In3AlGa2N6 (P31m) by DFT (LDA) → calculated minimum direct band gap 0.693 eV
ZnGaPS (R3m), -0.5% (0001) biaxial strain by HSE06@PBE → calculated minimum direct band gap 2.790 eV
tetragonal Ruddlesden-Popper Sr3Hf2O7 (I4/mmm) by hybrid DFT (HSE06) → calculated minimum direct band gap 5.475 eV
rutile SnO2 (P42/mnm), shear strain of +2.25% between the [100] and [001] directions by DFT (PBEsol) → calculated minimum direct band gap 0.873 eV [measured: unstrained SnO2 (P42/mnm): band gap = 3.6 eV (300 K, optical)]